Calculated properties

According to r2SCAN+rVV10+SOC, gallium germanium telluride in C2/m, monoclinic (+2.25% strain applied along the [100] axis) has an average volume per atom of 28.0 Å3/atom. At the DFT-PBEsol level, Co₂Cu₂Ti in I4/mmm, tetragonal shows an average volume per atom of 12.0 Å3/atom. At the DFT-PBEsol level, ordered HgS₀.₂₅Se₀.₅Te₀.₂₅ in P-4m2, tetragonal shows an average volume per atom of 29.3 Å3/atom. At the rev-vdW-DF2 level, TiGe in P4/mmm, tetragonal shows an average volume per atom of 16.0 Å3/atom. According to MACE-MPA-0 (machine-learned potential), Cu₁₀PtCo in C2/m, monoclinic (at 1.5 gigapascals) has an average volume per atom of 12.2 Å3/atom. According to DFT-r2SCAN, CuNb₄ in Fmmm, orthorhombic has an average volume per atom of 16.8 Å3/atom. As measured, In2Ge2O7 (C2/m) has a volume of 12.73 Å³/atom (300 K, diffraction). At the r2SCAN+D3(BJ)-ATM level, indium germanate in Fd-3m, cubic shows an average volume per atom of 10.4 Å3/atom. According to DFT-r2SCAN, CuBa₂O₃ in Immm, orthorhombic (-0.75% (001) biaxial strain) has an average volume per atom of 16.9 Å3/atom. At the DFT-r2SCAN level, AuCa₂Sb in P4/mmm, tetragonal shows an average volume per atom of 26.1 Å3/atom. At the DFT-r2SCAN level, CaMgTe2 in Cmcm shows an average volume per atom of 32.2 Å3/atom. At the DFT (LDA) level, Zr2Ir in I4/mmm shows an average volume per atom of 18.3 Å3/atom. In experiments on ZnO (P63mc), the volume is 11.80 Å³/atom (diffraction). At the vdW-DF3-opt1 level, rock-salt zinc oxide shows an average volume per atom of 9.8 Å3/atom. According to r2SCAN+SOC, Nb4VCrC2N4 in Cm (-1.5% biaxial strain in the (100) plane) has an average volume per atom of 10.0 Å3/atom. According to PET-OMat-S+D3(BJ) (machine-learned potential), Bi₄Sb₂S₃ in P-3m1, trigonal (+1.5% (0001) biaxial strain) has an average volume per atom of 28.1 Å3/atom. According to PET-OMat-S (machine-learned potential), Ta2Cu2Si2AsP in P4mm has an average volume per atom of 14.7 Å3/atom. In experiments on AuYGe (P63mc), the volume is 20.52 Å³/atom (diffraction). According to DFT (LDA), AuYGe in P6₃mc, hexagonal has an average volume per atom of 19.8 Å3/atom. At the DFT-r2SCAN level, ZnPtSi₄N₄ in P4₂/mcm, tetragonal shows an average volume per atom of 29.0 Å3/atom. At the DFT (LDA) level, BiAsSe in C2/m, monoclinic shows an average volume per atom of 26.3 Å3/atom. At the HSE06+D3(BJ) level, CuSiSO₂ in Pmc2₁, orthorhombic (at 2 gigapascals) (remark: doubtful) shows an average volume per atom of 13.1 Å3/atom. According to Stillinger-Weber (force field), Zn₃S₂Se in P6₃mc, hexagonal has an average volume per atom of 20.9 Å3/atom. According to optB88-vdW, CdAt2 in R-3m (at 0.5 GPa) has an average volume per atom of 39.7 Å3/atom. At the DFT-r2SCAN level, 1:2 ordered perovskite barium calcium tantalate shows an average volume per atom of 14.7 Å3/atom. According to DFT-HSE06, TaHfSi in Ima2, orthorhombic has an average volume per atom of 17.2 Å3/atom. At the DFT-HSE06 level, ordered Mg₀.₅Cd₀.₅Sc₄Zr in I4/mmm, tetragonal (-0.8% (110) biaxial strain) shows an average volume per atom of 23.7 Å3/atom. According to PET-OMat-S (machine-learned potential), ordered InTe₀.₅S₀.₅ in Pmn2₁, orthorhombic (+1% strain applied along the [001] axis) has an average volume per atom of 31.0 Å3/atom. At the DFT-HSE06 level, MoNb₇C₄ in P3m1, trigonal shows an average volume per atom of 13.7 Å3/atom. At the MACE-MPA-0 (machine-learned potential) level, WHfO₄ in I4₁md, tetragonal shows an average volume per atom of 12.6 Å3/atom. At the DFT-PBEsol level, molybdenum trisulfide in Imma, orthorhombic shows an average volume per atom of 18.6 Å3/atom. At the PET-OMAD-S (machine-learned potential) level, Al₂GaB₂N₅ in Imm2, orthorhombic (at 8 gigapascals) shows an average volume per atom of 8.4 Å3/atom. At the LAK level, Si4C3Ge in Pmm2 shows an average volume per atom of 12.5 Å3/atom. According to HSE12s, PtFe2 in Fm-3m has an average volume per atom of 17.5 Å3/atom. According to r2SCAN+SOC, Ru₃W in Pmm2, orthorhombic has an average volume per atom of 14.1 Å3/atom.